Calculated properties

Cd5S3Se2 (space group No. 8); PBE+D3 (remark: doubtful: it includes the strain energy of another functional's geometry); formation enthalpy: -0.66 eV per atom
GeSi5N8 (space group I-4), neutral N vacancy (next to 1 Ge and 2 Si), 28-atom cell, from the pure elements; PET-OMat-S (machine-learned potential); defect formation enthalpy ΔHf: 3.59 eV
MgPt2Al (space group No. 4), (001) face, d_slab = 10.0 Å; DFT-PBEsol (remark: doubtful); DOS within ~0.2 eV of EF: 0.402 states/eV per atom
Sc4InGa (space group No. 187); DFT-PBE; computed energy band gap: 0.00 eV
Pt2S2SeTe (space group No. 8); PET-OMat-S (machine-learned potential) (remark: doubtful: it relaxed to a cell whose proportions differ from the given one's by over 8%); bulk modulus B0: 29 GPa
WGe2 (space group I4/mmm), (100) surface, 6.6 Å film; r2SCAN+rVV10; DOS within ~0.2 eV of EF: 0.733 states/eV per atom
TiGeSi2O8 (space group No. 71), N_{O} center (next to 2 Si and 1 Ti), sublattice concentration 1/24; DFT (r2SCAN); computed maximum bandgap in the neighbourhood of the Fermi energy: 1.749 eV; computed E_gap (HOMO-LUMO): 1.749 eV
TiTaCo2Si2 (space group Pmn21), (100) surface, 7.3 Å film; DFT-PBEsol; DOS within ~0.2 eV of EF: 1.077 states/eV per atom
NbWGeSi3 (space group Pm), Sb substituting for Si (next to 4 Ge, 3 Nb, 1 Si and 2 W), 1 in 12; DFT-PBEsol; unit cell dimension a: 4.677 angstrom; cell length b: 4.647 angstrom; unit-cell edge length c: 8.075 angstrom; average distance from the dopant site to its 10 nearest neighbors: 2.761 angstrom; relative variation of the volume per atom: 2.618 %
NiGe, (100) film, about 8 Å thick, with Si for the outermost Ge; DFT-PBE; electron work function: 4.63 eV
orthorhombic PtSi (space group No. 62), (001) face, d_slab = 14.8 Å; DFT-PBEsol; average nearest-neighbor distance ⟨dNN⟩: 2.407 angstrom; slab thickness d between the centres of the outermost atoms: 13.80 angstrom; minimum interatomic distance: 2.363 angstrom
NbMoSSe3 (space group P3m1), neutral S vacancy, 24-atom cell, from the pure elements; PET-OMAD-S (machine-learned potential) (remark: doubtful: it includes the strain energy of another functional's geometry); defect formation enthalpy ΔHf: 2.98 eV
BiSbSe3 (space group No. 160), nanosheet, layer count 1; HSEsol; computed energy band gap: 1.11 eV
ZrSiC2 (space group No. 160); PET-OMat-S (machine-learned potential) (remark: doubtful: the cell is unstable against strain in DFT); bulk modulus B0: 153 GPa
Bi2TeSe2 (space group C2/m), sheet, 2 layers; PBE+D4; hole effective mass mh* harmonically averaged over directions: 0.405 m_e
In4GaSc3N8 (space group No. 156), neutral Va_{N} center (site 7 of 8), 48-atom supercell, elemental reference states; DFT-PBEsol; defect formation enthalpy ΔHf: 4.30 eV
YGaAl2N4 (space group No. 12), (010) face, d_slab = 6.1 Å; DFT (r2SCAN) (remark: doubtful: the cells may differ in a second way, such as a distortion that only some of them made, so their differences needn't come from the stated change); ionization energy: 3.81 eV
SnSi2C3 (space group No. 156), neutral Va_{Si} center (site 2 of 2), 24-atom host supercell; PW91; computed maximum bandgap in the neighbourhood of the Fermi energy: 0.621 eV; computed E_gap (HOMO-LUMO): 0.311 eV
TlNaF2 (space group R-3m), (11-20) surface, 7.0 Å film; DFT (LDA); EA: 2.22 eV
CuFeTi2O6 (space group No. 146), neutral Va_{Cu} center, 40-atom supercell, elemental reference states; DFT-PBEsol; defect formation enthalpy ΔHf: 0.34 eV
HfNiSi (space group No. 119), -0.75% biaxial strain in the (001) plane, indexed on the ordered cell; r2SCANh; computed maximum bandgap in the neighbourhood of the Fermi energy: 1.108 eV; computed E_gap (HOMO-LUMO): 1.108 eV
sulvanite-type Cu3TaSe4 (space group No. 215), neutral Va_{Se} center, 32-atom host supercell; TPSS; computed maximum bandgap in the neighbourhood of the Fermi energy: 1.389 eV; computed E_gap (HOMO-LUMO): 1.389 eV [experiment: undoped Cu3TaSe4 (sulvanite, P-43m): band gap = 2.35 eV]
InAl3As4 (space group No. 139), Cd_{Al} center (site 2 of 2), sublattice concentration 1/12; PBE+D3(BJ); DOS within ~0.4 eV of EF: 0.421 states/eV per atom
AlCl3 (space group No. 167), neutral Al_{i} center, Cl-rich case, periodic cell with 32 atoms; DFT-PBE; defect formation enthalpy ΔHf: 8.71 eV
Ag2HgSiTe4 (space group I-42m), (100) surface, 15.7 Å film; HSEsol; computed energy band gap: 1.18 eV
Zr2Ti2CrN5 (space group No. 71), (010) face, d_slab = 6.5 Å; DFT-PBEsol; computed energy band gap: 0.00 eV
LaCuOSe (space group No. 129), (100) face, d_slab = 6.0 Å; DFT-PBEsol; surface energy σ: 0.85 J/m^2
δ-GaSe (space group No. 186), nanosheet, 2 monolayers; HSE06@PBE; computed energy band gap: 2.22 eV [experiment: GaSe (P63mc): band gap = 3.5 eV (film, 1 layer, 77 K, scanning tunnelling spectroscopy)]
Al4P3As (space group No. 38); DFT-PBE; formation enthalpy: -0.59 eV per atom
Cu4TiS4 (space group I-42m), (001) surface, 5.2 Å film; DFT-PBEsol; EA: 4.28 eV
BaFeCoAs2 (space group I-4m2), (100) surface, 5.9 Å film; DFT-PBE (remark: doubtful); DOS within ~0.2 eV of EF: 1.157 states/eV per atom
Sb4SeS5, nanosheet; DFT-PBEsol; computed energy band gap: 1.16 eV